With DFT-PBEsol, we obtain for FrCrS2 [#166] (remark: without LO-TO splitting) a top zone-centre optical mode of 301 1/cm.
Calculations on α-sodium monouranate ([010]–[100] shear strain: +1.5%) with PET-OMat-S+D3(BJ) (machine-learned potential) yield a strain energy per atom of 0.293 meV atom⁻¹ and a stress in shear of 0.457 GPa.
Calculations on a 2D form of Hf3TeSeS4 with DFT (LDA) yield a hole effective mass (harmonic mean over directions) of 0.208 m0.
Calculations on Hf2TiS5Se [P3m1] with DFT (LDA) (remark: doubtful: the gap is so narrow that the bands may be crossed or inverted) yield a calculated direct gap E_g,dir of 0.058 eV.
With DFT-PBEsol, we obtain for LaPdCuCd [#160] a DOS within ~0.2 eV of E_F of 0.549 states/eV per atom and a ⟨v_F⟩ of 5.068 10⁵ m/s.
Calculations on Y2CoWO6 [#148] (spin polarisation off) with DFT (r2SCAN) yield an atomic volume of 11.1 A^3/atom.
With DFT (r2SCAN), we obtain for Bi2YS4Cl [C2/m] a shortest S nearest-neighbour distance of 2.679 Å and a distance from S to its farthest first-shell neighbor of 2.736 Å.
With DFT-PBEsol, we obtain for Mn2Co21B6 [#225] an atomic volume of 9.3 A^3/atom.
Calculations on Mg2AgH5 [#63] with PBE0-1/3 yield an atomic volume of 10.9 A^3/atom.
Calculations on Nb6MnMg [#200] with hybrid DFT (HSE06) (remark: without LO-TO splitting) yield a top zone-centre optical mode of 343 1/cm.
Calculations on Ni5Cu [P-6m2] (-0.75% biaxial strain in the (0001) plane) with MEAM (force field) yield a strain energy per atom of 1.623 meV atom⁻¹ and a ⟨σ_∥⟩ (tension positive) of -3.199 GPa.
Calculations on antiperovskite Ba3SnO [#221] (+1.2% isotropic strain within the (110) plane) with PBE0-1/3 yield an atomic volume of 33.3 A^3/atom. Experiment gives unstrained Ba3SnO (Pm-3m) a volume of 32.34 Å³/atom (diffraction).
Calculations on Sc3TlO [#221] with DFT (r2SCAN) yield a DOS within ~0.2 eV of E_F of 0.635 states/eV per atom, a G_H of 67.62 GPa, an E_Hill of 167.7 GPa, an elastic tensor component C11 of 196.4 GPa, an elastic tensor component C12 of 63.19 GPa and an elastic tensor component C44 of 68.31 GPa.
With EAM (force field), we obtain for MoAl2 [#181] (remark: without LO-TO splitting) a top zone-centre optical mode of 296 1/cm.
With CAM-B3LYP, we obtain for CaTiP2O8 [#12] a calculated E_gap of 7.27 eV.
Calculations on Fe8Hg [#139] with vdW-DF2 yield a DOS within ~0.2 eV of E_F of 0.870 states/eV per atom, a DOS spin polarization near E_F of -18.71 % and a largest local spin magnetic moment μ_spin of 2.450 μB.
Calculations on MgAlInSnO6 [#146] with r2SCAN+rVV10 yield an electron effective mass m* of 0.29 m0.
Calculations on Mn2GeCl6 [#12] (90° magnetic spiral) with r2SCAN+rVV10 yield a largest local spin magnetic moment μ_spin of 4.437 μB and an E − E(FM start) of -1.999 meV per Mn atom.
With DFT (LDA), we obtain for VPbO2 [#166] an E_form of -1.91 eV/atom.
With DFT-PBEsol, we obtain for Ti2MnIr2PdMg2 [#115] an E_form of -0.51 eV/atom.
Calculations on KScRu2O6 [P4/mmm] (at 12 GPa) with DFT-PBEsol yield an atomic volume of 10.7 A^3/atom.
Calculations on NbCo4Al3 [#123] with HISS yield a calculated E_gap of 0.00 eV.
Calculations on C10H6I2N2O4 [P-1] with mBEEF (remark: doubtful) yield an electron effective mass m* of 5.72 m0.
With optB88-vdW, we obtain for ε-bismuth oxide (+1% strain applied along the [100] axis) a calculated direct gap E_g,dir of 2.273 eV. Experiment gives unstrained Bi2O3 (β, tetragonal, P-421c) a band gap of 2.58 eV.
With PET-MAD-S 1.6+D3(BJ) (machine-learned potential), we obtain for NaLi2AgI4 [#39] a G_H of 2.78 GPa, an E_Hill of 7.92 GPa, a highest Gamma-point phonon wavenumber of the calculated cell of 315.3 1/cm, a ΔE vs. I-42m order of -0.015 meV atom⁻¹, a VRH Poisson's ratio of 0.424 and a polycrystalline P-wave velocity of 2.327 km s⁻¹.
With DFT (r2SCAN), we obtain for Zr3NiGe2Si2 [#25] a DOS within ~0.2 eV of E_F of 0.349 states/eV per atom.
Calculations on La2PbI2 [#166] (+0.5% isotropic strain within the (001) plane) with vdW-DF3-opt1 yield an atomic volume of 39.6 A^3/atom.
Calculations on NaCuIn2Se4 [#121] with MACE-MPA-0 (machine-learned potential) yield an elastic tensor component C44 of 16.62 GPa, a VRH Poisson's ratio of 0.362, a polycrystalline P-wave velocity of 3.433 km s⁻¹, a polycrystalline shear wave velocity of 1.597 km s⁻¹ and a Θ_D (elastic) of 175.9 K.
With DFT (LDA), we obtain for C8H18N2S4 [#12] an electron effective mass m* of 1.58 m0.
Calculations on NaAuI6 [#2] with hybrid DFT (HSE06) yield a calculated E_gap of 1.53 eV.
With DFT (r2SCAN), we obtain for PtFe6Ni7 [#123] (at a pressure of 1.5 GPa) a unit-cell parameter a of 2.543 Å, a cell length c of 24.72 Å, a mass per unit volume of 9.772 g/cm³, an average nearest-neighbor distance of 2.503 Å, a shortest Fe nearest-neighbour distance of 2.498 Å and a distance from Fe to its farthest first-shell neighbor of 2.543 Å.
Calculations on CoO [F-43m] (spins parallel) with hybrid DFT (HSE06) (remark: doubtful) yield a calculated E_gap of 1.54 eV.